Ba3InHf2O9 in No. 164 was studied in r2SCAN meta-GGA (remark: metallic, and in good metals electrons carry most of the heat), where its Pugh ratio (K/G) equals 1.84, its v_l equals 5.71 km/s, its transverse sound velocity equals 3.21 km/s, its mean sound speed equals 3.57 km/s, its Debye temperature equals 432 K and its minimum lattice thermal conductivity κ_min equals 1.1 W m⁻¹ K⁻¹.
YBe2B4O8(BO3) in No. 33 was studied in r2SCAN meta-GGA, where its Pugh ratio (K/G) equals 1.90, its v_l equals 8.06 km/s, its transverse sound velocity equals 4.48 km/s, its mean sound speed equals 4.99 km/s, its Debye temperature equals 696 K and its minimum lattice thermal conductivity κ_min equals 2.1 W m⁻¹ K⁻¹.
YCoAl4 in Cmcm was studied in r2SCAN meta-GGA (remark: metallic, and in good metals electrons carry most of the heat), where its Pugh ratio (K/G) equals 1.49, its v_l equals 6.73 km/s, its transverse sound velocity equals 4.00 km/s, its mean sound speed equals 4.43 km/s, its Debye temperature equals 513 K and its minimum lattice thermal conductivity κ_min equals 1.2 W m⁻¹ K⁻¹.
Within r2SCAN meta-GGA, Y3Tl5 in No. 63 (remark: metallic, and in good metals electrons carry most of the heat) is found to have a Pugh ratio (K/G) of 2.53, a v_l of 3.04 km/s, a transverse sound velocity of 1.55 km/s, a mean sound speed of 1.73 km/s, a Debye temperature of 173 K and a minimum lattice thermal conductivity κ_min of 0.38 W m⁻¹ K⁻¹.
Within r2SCAN meta-GGA, Sc3Ga4 in Immm (remark: metallic, and in good metals electrons carry most of the heat) is found to have a Pugh ratio (K/G) of 1.52, a v_l of 5.45 km/s, a transverse sound velocity of 3.23 km/s, a mean sound speed of 3.58 km/s, a Debye temperature of 402 K and a minimum lattice thermal conductivity κ_min of 0.94 W m⁻¹ K⁻¹.
Within r2SCAN meta-GGA, Sc8CoPt2 in C2/m (remark: metallic, and in good metals electrons carry most of the heat) is found to have a Pugh ratio (K/G) of 2.41, a v_l of 4.60 km/s, a transverse sound velocity of 2.38 km/s, a mean sound speed of 2.66 km/s, a Debye temperature of 291 K and a minimum lattice thermal conductivity κ_min of 0.70 W m⁻¹ K⁻¹.
FeNi5P in No. 123 was studied in r2SCAN meta-GGA (remark: metallic, and in good metals electrons carry most of the heat), where its Pugh ratio (K/G) equals 2.14, its v_l equals 6.48 km/s, its transverse sound velocity equals 3.48 km/s, its mean sound speed equals 3.88 km/s, its Debye temperature equals 517 K and its minimum lattice thermal conductivity κ_min equals 1.5 W m⁻¹ K⁻¹.
As measured, CoGe (P213) has a Debye temperature of 403 K (calorimetric, T^3 term of the low-temperature heat capacity). B20 CoGe in P213 was studied in r2SCAN meta-GGA (remark: metallic, and in good metals electrons carry most of the heat), where its Pugh ratio (K/G) equals 1.83, its v_l equals 5.41 km/s, its transverse sound velocity equals 3.04 km/s, its mean sound speed equals 3.38 km/s, its Debye temperature equals 439 K and its minimum lattice thermal conductivity κ_min equals 1.2 W m⁻¹ K⁻¹.
Within r2SCAN meta-GGA, LiVO2(IO3)2 in No. 14 is found to have a Pugh ratio (K/G) of 1.36, a v_l of 4.38 km/s, a transverse sound velocity of 2.67 km/s, a mean sound speed of 2.95 km/s, a Debye temperature of 373 K and a minimum lattice thermal conductivity κ_min of 0.98 W m⁻¹ K⁻¹.
VCr3Ir4 in No. 139 was studied in r2SCAN meta-GGA (remark: metallic, and in good metals electrons carry most of the heat), where its Pugh ratio (K/G) equals 1.75, its v_l equals 5.34 km/s, its transverse sound velocity equals 3.04 km/s, its mean sound speed equals 3.38 km/s, its Debye temperature equals 420 K and its minimum lattice thermal conductivity κ_min equals 1.1 W m⁻¹ K⁻¹.
Within r2SCAN meta-GGA, La3Co7C2 in No. 166 (remark: metallic, and in good metals electrons carry most of the heat) is found to have a Pugh ratio (K/G) of 2.10, a v_l of 4.78 km/s, a transverse sound velocity of 2.58 km/s, a mean sound speed of 2.88 km/s, a Debye temperature of 360 K and a minimum lattice thermal conductivity κ_min of 0.97 W m⁻¹ K⁻¹.
Within r2SCAN meta-GGA, LiScSiO4 in No. 62 is found to have a Pugh ratio (K/G) of 1.62, a v_l of 8.03 km/s, a transverse sound velocity of 4.67 km/s, a mean sound speed of 5.18 km/s, a Debye temperature of 700 K and a minimum lattice thermal conductivity κ_min of 2.0 W m⁻¹ K⁻¹.